{"compound": "CSi11", "space_group": "R3", "method": "PET-OMat-S (machine-learned potential)", "Voigt–Reuss–Hill shear modulus [GPa]": 63.13, "Hill-averaged Young's modulus [GPa]": 154.8, "C11 [GPa]": 183.5, "C12 [GPa]": 55.25, "C13 [GPa]": 39.66, "C33 [GPa]": 211.8}
{"compound": "ordered In0.75Ga0.25Se0.5S0.5", "space_group": "P3m1", "system": "-2% biaxial strain parallel to (0001)", "method": "PBE+D3(BJ)", "cell volume per atom [Å^3/atom]": 25.9}
{"compound": "orthorhombic tridymite (SiO2)", "space_group": "C2221", "method": "DFT-PBEsol", "cell volume per atom [Å^3/atom]": 15.3, "observed": "volume = 15.08 Å³/atom (diffraction)"}
{"compound": "AlB2N2As", "space_group": "Cm", "method": "GW (G₀W₀@PBE)", "calculated bandgap energy [eV]": 2.17}
{"compound": "GeSi5C6", "space_group": "P3m1", "system": "on the lattice of SnSi5C6", "method": "HSE06@PBE", "calculated bandgap energy [eV]": 2.67}
{"compound": "B2NP", "space_group": "R3m", "system": "+2% biaxial strain parallel to (0001)", "method": "DFT-PBE", "softest optical mode frequency at q = 0 (negative if unstable) [1/cm]": 294.7}
{"compound": "ordered Mg0.25Cd0.25Zn0.5S", "space_group": "P3m1", "method": "DFT-PBE", "remark": "without LO-TO splitting", "highest Γ-point phonon frequency [1/cm]": 367}
{"compound": "Ag3In2CoO6", "space_group": "C2/m", "method": "DFT-r2SCAN", "average Ag-site bond length (6 nearest neighbors) [Å]": 2.758}
{"compound": "Li2ZrTeO6", "space_group": "R3", "system": "-1.6% biaxial strain in the (0001) plane", "method": "SevenNet-0 (machine-learned potential)", "elastic strain energy [meV/atom]": 3.639, "average in-plane normal stress (+ tensile, − compressive) [GPa]": -3.326}
{"compound": "LiBeAs", "space_group": "P4/nmm", "system": "+1% uniaxial strain along [100]", "method": "DFT (LDA)", "softest optical mode frequency at q = 0 (negative if unstable) [1/cm]": 114.3}
{"compound": "Hf3Si3N8", "space_group": "R3", "method": "GLLB-SC", "calculated smallest valence-to-conduction band gap at the same k-point [eV]": 4.930}
{"compound": "GaSb", "system": "sheet, on the lattice of AlSb", "method": "DFT-r2SCAN", "remark": "doubtful", "average DOS within approximately ±0.2 eV of the Fermi level [states/eV per atom]": 0.389}
{"compound": "Ga4N3Cl3", "system": "isolated sheet, uniaxially strained by +2% along a shortest lattice vector", "method": "HSE06@PBE", "calculated bandgap energy [eV]": 3.59}
{"compound": "Co2CuAl2", "space_group": "R-3m", "system": "-3.6% biaxial strain in (0001), no Poisson relaxation", "method": "DFT-PBEsol", "total magnetic moment per atom [μ_B/atom]": 0.32}
{"compound": "LiAg2Al", "space_group": "Fm-3m", "method": "DFT-PBE", "cell volume per atom [Å^3/atom]": 16.0, "observed": "volume = 15.74 Å³/atom (diffraction)"}
{"compound": "CoNi3Cu8", "space_group": "Pm-3m", "system": "-3.6% biaxial strain parallel to (110)", "method": "DFT-PBE", "average DOS within approximately ±0.4 eV of the Fermi level [states/eV per atom]": 0.863, "spin polarisation in the vicinity of the Fermi level [%]": -26.11, "largest local magnetic moment (spin contribution) [μB]": 1.589, "elastic strain energy [meV/atom]": 12.31, "average in-plane normal stress (+ tensile, − compressive) [GPa]": -4.872}